{"formula": "anti-CdI2-type Ag2F", "xc": "anisotropic Eliashberg theory in PBEsol", "superconducting temperature by anisotropic Eliashberg theory [K]": 0.0, "measured": "superconducting temperature = 0.066 K (hexagonal)"}
{"formula": "Ga2S2Se2Sr", "sg": "Cccm, No. 66", "xc": "HSE", "calculated band gap [eV]": 3.2}
{"formula": "ScZr3", "sg": "P6_3/mmc, No. 194", "case": "pH: 7", "xc": "a Pourbaix diagram (r2SCAN, with tabulated energies of ions and oxides)", "driving force to decompose in water at pH 7 and 1.23 V [eV per atom]": 10.46, "share of its atoms other than O and H that dissolve or leave as gas at pH 7 and 1.23 V [%]": 0.00, "volume of the solids with oxygen that it turns into at pH 7 and 1.23 V, over its own": 1.4}
{"formula": "P2Pa", "sg": "P4/nmm, No. 129", "xc": "r2SCAN+rVV10", "bulk modulus [GPa]": 133}
{"formula": "Mg4ZnSe5", "sg": "R3m", "xc": "evGW0 from r2SCAN", "least direct gap by evGW0 [eV]": 3.83}
{"formula": "Ho3SnTe2", "sg": "C2/m, No. 12", "xc": "r2SCAN, from the optical spectrum", "plasma energy of the free electrons [eV]": 3.86}
{"formula": "MgPdTe", "sg": "F-43m, No. 216", "case": "temperature: 300", "xc": "Boltzmann equation in PET-OMat, on a structure that the potential relaxed and DFT didn't", "remark": "without scattering by electrons; metallic, and in good metals electrons carry most of the heat; the lattice part leaves out scattering by electrons, so may be too high", "lattice thermal conductivity along b at 300 K by the Boltzmann equation in a learned potential [W/(m K)]": 2.80, "lattice thermal conductivity along c at 300 K by the Boltzmann equation in a learned potential [W/(m K)]": 2.80}
{"formula": "Al2InN3", "sg": "P6_3mc, No. 186", "xc": "the Wannier-Mott model (on r2SCAN's masses and permittivity)", "remark": "by the Wannier-Mott model", "calculated binding energy of the exciton that the optical gap counts [eV]": 0.09}
{"formula": "BaO3Zn2", "sg": "Immm, No. 71", "xc": "r2SCANh", "net moment [μB/atom]": 0.0}
{"formula": "C15 Pd2Sr", "xc": "r2SCAN, at 300 K with vibrations", "volume at 300 K with vibrations by r2SCAN [Å³ per atom]": 20.48, "measured": "volume = 19.97 Å³/atom (diffraction)"}
{"formula": "Au3Ba4Si20", "sg": "Pm-3n, No. 223", "case": "(111)-oriented surface", "xc": "r²SCAN", "surface energy [J/m2]": 0.9}
{"formula": "In2Li5Mg", "sg": "I4/mmm, No. 139", "xc": "r²SCAN", "energy of formation [eV/atom]": -0.2}
{"formula": "Ni2SiTm6", "sg": "Immm, No. 71", "xc": "r²SCAN", "remark": "4f levels left out", "calculated band gap [eV]": 0.0}
{"formula": "Ag3ClSe4", "sg": "C2, No. 5", "case": "(310)-oriented surface", "xc": "r²SCAN", "surface energy [J/m2]": 0.2}
{"formula": "Bi2TiO5", "sg": "Cmc21", "xc": "Meep, on r2SCAN+rVV10 with the gap of HSE06", "efficiency of a flat lens's zone at 633 nm [%]": 44.9}
{"formula": "In3S2Se2", "sg": "R-3m, No. 166", "case": "(0001)-oriented surface", "xc": "r²SCAN", "work function [eV]": 5.1}
{"formula": "ordered Mg0.75Zn0.25Te", "sg": "P-43m, No. 215", "xc": "r2SCAN+rVV10", "lattice thermal conductivity along a at 300 K by the Boltzmann equation in r2SCAN [W/(m K)]": 11.02, "lattice thermal conductivity along b at 300 K by the Boltzmann equation in r2SCAN [W/(m K)]": 11.02, "lattice thermal conductivity along c at 300 K by the Boltzmann equation in r2SCAN [W/(m K)]": 11.02, "free path beyond which half of the heat is carried at 300 K by the Boltzmann equation in r2SCAN [nm]": 189.9, "mean lattice thermal conductivity with one isotope of each element at 300 K by the Boltzmann equation in r2SCAN [W/(m K)]": 11.45, "share of the heat-carrying phonons' scattering that is by four-phonon collisions at 300 K by the Boltzmann equation in r2SCAN [%]": 19.0}
{"formula": "Ca2InN", "sg": "Cmcm, No. 63", "xc": "GGA-PBEsol", "shear modulus [GPa]": 34, "Young's modulus [GPa]": 82}
{"formula": "Al2CNOSc", "sg": "P3m1, No. 156", "xc": "rev-vdW-DF2", "net moment [μB/atom]": 0.0}
{"formula": "CdLu2O4", "sg": "Fd-3m, No. 227", "xc": "HSE", "calculated least direct gap [eV]": 3.83}
{"formula": "Se3Ta2", "sg": "P2_1/m, No. 11", "xc": "G₀W₀@r2SCAN", "narrowing of the bands at the Fermi level by G0W0 from r2SCAN [%]": -1, "occupied bandwidth by G0W0 from r2SCAN [eV]": 7.49, "quasiparticle weight Z at the Fermi level by G0W0 from r2SCAN": 0.684}
{"formula": "Ba2IrO5", "sg": "Pnma, No. 62", "case": "temperature: 300", "xc": "Boltzmann equation in the hybrid HSE06", "remark": "without scattering by spins", "mean lattice thermal conductivity at 300 K by the Boltzmann equation in HSE06 [W/(m K)]": 1.16, "lattice thermal conductivity in its worst direction at 300 K by the Boltzmann equation in HSE06 [W/(m K)]": 0.71, "ratio of the best direction's lattice thermal conductivity to the worst's at 300 K by the Boltzmann equation in HSE06": 2.58}
{"formula": "Ca3GaN3", "sg": "C2/m, No. 12", "xc": "TASK", "calculated excess of the least direct gap over the band gap in TASK [eV]": 0.02}
{"formula": "LiNi3O4", "sg": "C2/m, No. 12", "xc": "HSE", "volume [Å³/atom]": 9}